Calculated properties

- Ga$_2$Al$_5$Sb$_7$ [R3m, No. 160], (0001)-plane biaxial strain: +1%: r2SCAN lattice constant a 4.409 Å, lattice constant c 74.38 Å, density 4.483 g/cm³, mean distance to the nearest neighbour 2.673 Å, shortest distance from Ga to its first shell of neighbours 2.657 Å, longest distance from Ga to its first shell of neighbours 2.687 Å
- ScPt2Cd [P4/mmm], at 10 GPa: r2SCAN lattice constant a 3.359 Å, lattice constant c 5.826 Å, density 13.83 g/cm³, mean distance to the nearest neighbour 2.782 Å, shortest distance from Pt to its first shell of neighbours 2.777 Å, longest distance from Pt to its first shell of neighbours 2.949 Å
- Ru$_2$O$_2$BrCl$_3$ [C2, No. 5]: r2SCAN+rVV10 lattice constant a 5.112 Å, lattice constant b 11.49 Å, lattice constant c 5.115 Å, density 4.649 g/cm³, mean distance to the nearest neighbour 2.127 Å, β of the conventional cell 91.19 °
- Cu$_2$SO$_3$ [P2$_1$/c, No. 14], (010)-plane biaxial strain: -1.6%: r2SCAN lattice constant a 4.173 Å, lattice constant b 7.391 Å, lattice constant c 9.327 Å, density 5.110 g/cm³, mean distance to the nearest neighbour 1.711 Å, shortest distance from S to its first shell of neighbours 1.520 Å
- V$_3$PbC [Cmcm, No. 63], at p = 8 GPa: r2SCAN lattice constant a 3.083 Å, lattice constant b 11.22 Å, lattice constant c 7.854 Å, density 9.092 g/cm³, mean distance to the nearest neighbour 2.152 Å, shortest distance from C to its first shell of neighbours 1.984 Å
- PbMgSSe [R3m, No. 160], at p = 2 GPa: r2SCAN lattice constant a 3.961 Å, lattice constant c 80.20 Å, density 6.264 g/cm³, mean distance to the nearest neighbour 2.780 Å, shortest distance from Pb to its first shell of neighbours 2.900 Å, longest distance from Pb to its first shell of neighbours 3.011 Å
- Bi$_2$SbS$_2$ [C2/m, No. 12]: HSE06 lattice constant a 11.63 Å, lattice constant b 4.177 Å, lattice constant c 12.90 Å, density 6.994 g/cm³, mean distance to the nearest neighbour 2.621 Å, β of the conventional cell 113.7 °
- Fe$_3$Co$_2$Al$_3$ [R3m, No. 160], at p = 3 GPa: PBEsol lattice constant a 3.954 Å, lattice constant c 19.44 Å, density 6.934 g/cm³, mean distance to the nearest neighbour 2.399 Å
- NiPS3 [C2/m], +2% uniaxial strain along [100]: r2SCAN+rVV10 lattice constant a 5.915 Å, lattice constant b 9.998 Å, lattice constant c 6.624 Å, density 3.304 g/cm³, mean distance to the nearest neighbour 2.115 Å, shortest distance from Ni to its first shell of neighbours 2.441 Å; vs expt.: NiPS3 (monoclinic layered, C2/m): a = 5.816, b = 10.074, c = 6.621 Å (single crystal, 293 K, single-crystal XRD, on the paper's own axes)
- tetragonal scheelite lutetium niobate, (001)-plane biaxial strain: +1.6%: HSE06 lattice constant a 5.228 Å, lattice constant c 10.76 Å, density 7.493 g/cm³, mean distance to the nearest neighbour 1.947 Å, shortest distance from Nb to its first shell of neighbours 1.868 Å, longest distance from Nb to its first shell of neighbours 1.868 Å
- Mo$_2$S$_3$ (dimolybdenum trisulfide) [P2$_1$/m, No. 11], (001)-plane biaxial strain: +1.5%: r2SCAN lattice constant a 6.233 Å, lattice constant b 3.254 Å, lattice constant c 8.614 Å, density 5.626 g/cm³, mean distance to the nearest neighbour 2.384 Å, shortest distance from Mo to its first shell of neighbours 2.325 Å; vs expt.: unstrained Mo2S3 (monoclinic, P21/m): density 5.91 g/cm³
- GePb$_8$C$_3$ [P3m1, No. 156], (0001)-plane biaxial strain: +0.5%: r2SCAN+rVV10 lattice constant a 3.640 Å, lattice constant c 27.48 Å, density 9.303 g/cm³, mean distance to the nearest neighbour 2.448 Å, shortest distance from C to its first shell of neighbours 1.848 Å, longest distance from C to its first shell of neighbours 2.286 Å
- CuAuBi$_2$Te$_6$ [Cm, No. 8]: HSE06 lattice constant a 19.91 Å, lattice constant b 4.517 Å, lattice constant c 7.439 Å, density 7.168 g/cm³, mean distance to the nearest neighbour 2.750 Å, β of the conventional cell 90.04 °
- 1T-SiTe2 [P-3m1]: r2SCAN+D3(BJ) lattice constant a 3.779 Å, lattice constant c 6.736 Å, density 5.647 g/cm³, mean distance to the nearest neighbour 2.709 Å, shortest distance from Si to its first shell of neighbours 2.709 Å, longest distance from Si to its first shell of neighbours 2.709 Å; vs expt.: SiTe2 (phase not stated): density 4.39 g/cm³
- Na$_2$LiNiH$_6$ [Fm$\bar{3}$m, No. 225]: r2SCAN lattice constant a 7.027 Å, density 2.252 g/cm³, mean distance to the nearest neighbour 1.791 Å, shortest distance from Na to its first shell of neighbours 2.492 Å, longest distance from Na to its first shell of neighbours 2.492 Å
- CoNi$_4$Si$_{10}$ [C2/m, No. 12], -3% strain applied along the [001] axis: r2SCAN lattice constant a 12.53 Å, lattice constant b 3.821 Å, lattice constant c 8.990 Å, density 5.060 g/cm³, mean distance to the nearest neighbour 2.273 Å, shortest distance from Ni to its first shell of neighbours 2.269 Å